Computed values

GGA-PBEsol predicts that ideal β-cristobalite germanium oxide (under biaxial strain of +1% in the (110) plane) has a cell volume per atom of 21.7 Å³/atom. Measurements on unstrained GeO2 (P42/mnm) find a volume of 9.26 Å³/atom (diffraction).
CHGNet 0.3.0 (machine-learned potential) predicts that Ti2InC (P6_3/mmc, hexagonal) (pressurized to 3 GPa) has a cell volume per atom of 14.9 Å³/atom.
GGA-PBEsol predicts that ordered CdSe0.5Te0.5 (Pmc2_1, orthorhombic) has a cell volume per atom of 31.1 Å³/atom.
GGA-PBE predicts that CePdGa6 (P4/mmm, tetragonal) has a cell volume per atom of 19.1 Å³/atom.
PET-OMat-S (machine-learned potential) predicts that NiAl2 (C2/m) (-2.25% biaxial strain in the (001) plane) has a cell volume per atom of 13.1 Å³/atom.
GGA-PBE predicts that CdCoO2 (R3m, rhombohedral) (remark: not the ground state) has a cell volume per atom of 14.2 Å³/atom.
GGA-PBEsol predicts that Sr2TiRuO6 (P4/mmm, tetragonal) (under biaxial strain of +3.6% in the (100) plane) (remark: doubtful) has a cell volume per atom of 12.4 Å³/atom.
GGA-PBEsol predicts that SrPbTi2O6 (Pmm2, orthorhombic) has a cell volume per atom of 12.1 Å³/atom.
GGA-PBEsol gives Sr2HfRuO6 (I4/m, tetragonal) (under biaxial strain of -1% in the (001) plane) a cell volume per atom of 12.6 Å³/atom.
GGA-PBEsol gives HfMn3Fe3Ge6 (P2, monoclinic) (-2% strain applied along the [100] axis) a cell volume per atom of 13.1 Å³/atom.
Stillinger-Weber (force field) predicts that CdZnSSe (P3m1, trigonal) has a cell volume per atom of 23.4 Å³/atom.
PBE+D3(BJ) gives NbSnSe2Te2 (P-6m2, hexagonal) (pressurized to 3 GPa) a cell volume per atom of 23.6 Å³/atom.
MACE-MPA-0+D3(BJ) (machine-learned potential) gives KH2OCl (Cmcm) a cell volume per atom of 18.2 Å³/atom.
PET-OMat-S (machine-learned potential) gives ordered Si2.5Ge0.5N4 (Pm, monoclinic) (under biaxial strain of +3% in the (001) plane) a cell volume per atom of 11.4 Å³/atom.
GGA-PBE gives Ba2RuVO6 (P4/mmm) a cell volume per atom of 12.9 Å³/atom.
GGA-PBE predicts that Ta2VMn (P2/m) (+2% biaxial strain in the (001) plane) has a cell volume per atom of 15.6 Å³/atom.
PET-OMat-S (machine-learned potential) predicts that HfSnO4 (Cmmm) (+1% biaxial strain in the (001) plane) has a cell volume per atom of 12.9 Å³/atom.
PET-OMat-S (machine-learned potential) gives orthorhombic zinc silicon nitride (Pna2_1, orthorhombic) (pressurized to 15 GPa) a cell volume per atom of 9.9 Å³/atom.
PET-OMat-S+D3(BJ) (machine-learned potential) gives dirubidium hexafluoromanganate (Fm-3m, cubic) (under biaxial strain of +1.6% in the (111) plane) a cell volume per atom of 17.8 Å³/atom. In the lab, unstrained Rb2MnF6 (Fm-3m) shows a volume of 16.64 Å³/atom (diffraction).
PET-MAD-S 1.6 (machine-learned potential) gives GaAl2PAs2 (P3m1, trigonal) a cell volume per atom of 22.0 Å³/atom.
GGA-PBE predicts that PtBi4 (P4/nbm, tetragonal) has a cell volume per atom of 29.0 Å³/atom.
PET-OMat-S (machine-learned potential) gives CaHgGeSe3 (P-6, hexagonal) a cell volume per atom of 32.4 Å³/atom.
MACE-MPA-0 (machine-learned potential) predicts that SrFe2HfO6 (R3, rhombohedral) (under biaxial strain of +2% in the (0001) plane) has a cell volume per atom of 12.6 Å³/atom.
GGA-PBE gives RbLiBa2Cl6 (P4/mmm, tetragonal) (pressurized to 3 GPa) a cell volume per atom of 38.2 Å³/atom.